Simulation summary

Crystal, Symmetry, System, Theory, Remark, Result, experiment
WMo₂, "C2/m, monoclinic", -1% biaxial strain in the (001) plane, EAM (force field), -, V/N 16 Å3/atom, -
Pt2GeSi, Pmn21, -, GGA-PBEsol, -, V/N 16 Å3/atom, -
ZrTi2TaSi8, C222, -, PET-OMat-S (machine-learned potential), -, formation enthalpy -0.5 eV atom⁻¹, -
BiMnSe3, C2/m, -, HSE, -, largest local spin magnetic moment μ_spin 3.702 μ_B, -
Y₆Mn₁₄Fe₉, "Fm3̄m, cubic", -, GGA-PBE, -, largest local spin magnetic moment μ_spin 2.190 μ_B, -
TaNb3Se8, P2/m, "+1.5% biaxial strain in the (100) plane, other dimensions held", r²SCAN, -, nearest-neighbor distance averaged over all atoms 2.570 Å; shortest Nb–neighbor distance in the first coordination shell 2.569 Å; distance from Nb to its farthest first-shell neighbor 2.710 Å, -
TiRuO₄, "P2₁/c, monoclinic", +2% biaxial strain in the (010) plane, GGA-PBE, -, lattice parameter a 4.999 Å; lattice constant b 4.792 Å; cell parameter along the c axis 5.021 Å; D_calc 5.882 g/cm3; nearest-neighbor distance averaged over all atoms 1.987 Å; shortest O–neighbor distance in the first coordination shell 1.987 Å, -
Li₈CrO₆, "R3̄, rhombohedral", -, GGA-PBEsol, -, magnetization M 0.1 μB per atom, -
Pb2ZrHfO6, Pmm2, -, GGA-PBE, -, electron effective mass 0.31 m0, -
ordered Ta₀.₅Nb₀.₅W, "P2/m, monoclinic", -1% uniaxial strain along [100], GGA-PBE, -, electronic DOS in a window of about ±0.2 eV centered on the Fermi energy 0.676 states/eV per atom, -
NaY₂FeO₆, "R3̄, rhombohedral", -, SevenNet-l3i5 (machine-learned potential), -, single-crystal elastic constant C44 17.43 GPa; Poisson's ratio νH in the Hill approximation 0.356; isotropic aggregate VP 4.615 km/s; S-wave velocity of the polycrystalline material 2.180 km/s; Debye temperature (elastic) 314.8 K, -
ordered Cd₀.₂Zn₀.₈S, "R3m, rhombohedral", -, GGA-PBEsol, -, lattice parameter a 3.842 Å; cell parameter along the c axis 47.59 Å; D_calc 4.375 g/cm3; nearest-neighbor distance averaged over all atoms 2.336 Å; shortest Cd–neighbor distance in the first coordination shell 2.467 Å; distance from Cd to its farthest first-shell neighbor 2.507 Å, -
W₂SnReS₈, "P3m1, trigonal", -, SevenNet-l3i5 (machine-learned potential), doubtful: it includes the strain energy of another functional's geometry, formation enthalpy -0.4 eV atom⁻¹, -
In₂GaAlO₆, "P6̄m2, hexagonal", "+2% biaxial strain in the (11-20) plane, other dimensions held", HSE06@PBE, -, calculated lowest direct bandgap 3.400 eV, -
MnHgS2, P-4m2, -, GGA-PBE, not the ground state, incompressibility 56 GPa, -
beta-tridymite SiO2, P63/mmc, -3% uniaxial strain along [1-100], GGA-PBEsol, -, V/N 17 Å3/atom, unstrained SiO2 (P63/mmc): volume 15.23 Å³/atom (diffraction)
Cs₃As, "Fm3̄m, cubic", at 2 GPa, GGA-PBEsol, -, V/N 37 Å3/atom, "Cs3As (P63cm) at ambient pressure: volume 46.77 Å³/atom (293 K, diffraction)"
Mn₃Al, "I4/mmm, tetragonal", -, revPBE, -, formation enthalpy -0.2 eV atom⁻¹, -
SmAuGa₃, "I4̄m2, tetragonal", -, GGA-PBE, -, V/N 21 Å3/atom, -
GaAlN2, R3m, -, LDA, -, V/N 11 Å3/atom, -
Sn₂GeSe₃, "P3̄m1, trigonal", -1.5% biaxial strain in the (0001) plane, MS2, -, calculated Eg 0.0 eV, -
InGa₂PSb₂, "Imm2, orthorhombic", -, PBEsol+D3(BJ), -, calculated Eg 0.0 eV, -
Ru₂NbCN₂, "Pm, monoclinic", -, GGA-PBEsol, -, V/N 11 Å3/atom, -
HfZr4N5, R-3m, +1% biaxial strain in the (0001) plane, GGA-PBE, -, V/N 12 Å3/atom, -